Formula	Space group	System	Method	Remark	Highest-frequency Γ mode without LO–TO splitting [cm^-1]	lab value
Ag4NiPt5	No. 123	-	MACE-MPA-0 (machine-learned potential)	without LO-TO splitting	225	-
KYZnCl6	P312	-	PET-OMat-S (machine-learned potential)	without LO-TO splitting	258	-
Cu4Si	No. 87	-	PET-OMat-S (machine-learned potential)	without LO-TO splitting	256	-
RbGeBiI6	No. 149	-	PBEsol	without LO-TO splitting	150	-
WV2Ti	No. 71	-	MACE-MPA-0 (machine-learned potential)	without LO-TO splitting	282	-
Ba2SrAl2SnS9	P-3m1	-	MACE-MPA-0 (machine-learned potential)	without LO-TO splitting	350	-
C12H16Cl4N2O6Pt	No. 2	at 8 GPa	PET-MAD-S 1.6+D3(BJ) (machine-learned potential)	without LO-TO splitting	3689	-
AlFeCu2	No. 225	-	EAM (force field)	not the ground state; without LO-TO splitting	297	-
In3AuNd	No. 107	-	PET-OMat-S (machine-learned potential)	without LO-TO splitting	186	-
In4AlN4As	I-4m2	-	MACE-MPA-0 (machine-learned potential)	without LO-TO splitting	585	-
SnGaLa4Ge4	No. 83	-	PET-OMat-S (machine-learned potential)	without LO-TO splitting	196	-
KHSe	No. 11	-	PET-MAD-S 1.6 (machine-learned potential)	doubtful: it relaxed to a cell whose proportions differ from the given one's by over 8%; without LO-TO splitting	2363	-
Ga2Fe5Cr	No. 139	-	PBEsol	without LO-TO splitting	297	-
COS	No. 160	at 3 GPa	r2SCAN+D3(BJ)	without LO-TO splitting	2049	COS (R3m): highest zone-centre phonon = 2004 cm⁻¹ (film, 65 K, infrared transmission at normal incidence)
Ni4PtFe	No. 12	-	EAM (force field)	without LO-TO splitting	301	-
Ti4CoHg3	P4/mmm	-	PBEsol	doubtful: it relaxed to a cell whose proportions differ from the given one's by over 8%; without LO-TO splitting	245	-
CuBa2O2ClBr	No. 107	-	MACE-MPA-0 (machine-learned potential)	without LO-TO splitting	338	-
Cd2PbSeTe2	No. 139	-	PBEsol	without LO-TO splitting	120	-
Cu2MnB4	No. 71	-	PBEsol	without LO-TO splitting	941	-
ZrLi2Br6	No. 162	-	rev-vdW-DF2	without LO-TO splitting	292	-
Co2PtSc	No. 123	-	PBEsol	doubtful: it relaxed to a cell whose proportions differ from the given one's by over 8%; without LO-TO splitting	285	-
VTiTa2O8	No. 65	-	PET-OMat-S (machine-learned potential)	without LO-TO splitting	776	-
SrLaScO4	I4mm	-	PBEsol	without LO-TO splitting	625	-
ordered Au3In0.5Al0.5	No. 123	-	MACE-MPA-0 (machine-learned potential)	without LO-TO splitting	176	-